Simulation summary

SnCuO2 [P4mm], Sb substituting for Cu, 1 in 8 by optB88-vdW → electronic DOS in a window of about ±0.4 eV centered on the Fermi energy 0.236 states/eV per atom
Bi2Te3 [R-3m], sheet, 3 layers by PBE+D3(BJ) → IP 4.9 eV [measured: Bi2Te3 (R-3m): ionisation energy = 5.3 eV (photoemission threshold)]
3R-MoSSe, two-dimensional structure, 3 layers by r2SCAN (remark: doubtful) → IP 6.0 eV
AlPO4 [I-4] by PET-OMat-S (machine-learned potential) → mean atomic volume 16 Å^3/atom [measured: AlPO4 (P3121): volume = 12.86 Å³/atom (diffraction)]
A15 V3Si [Pm-3n] by SevenNet-0 (machine-learned potential) → mean atomic volume 13 Å^3/atom [measured: volume = 13.03 Å³/atom (diffraction)]
η-MgZn2, Mg-site Pb, 1 in 12 by PW91 (remark: doubtful: it includes the strain energy of another functional's geometry) → energy of substitution 1.3 eV
TiGeSb [P4/nmm], (100) surface, 7.4 Å film by PBEsol → surface energy per unit area 1.4 J m-2
HfGeO4 [F-43m] by MACE-MPA-0+D3(BJ) (machine-learned potential) → mean atomic volume 25 Å^3/atom [measured: HfGeO4 (I41/a): volume = 10.34 Å³/atom (diffraction)]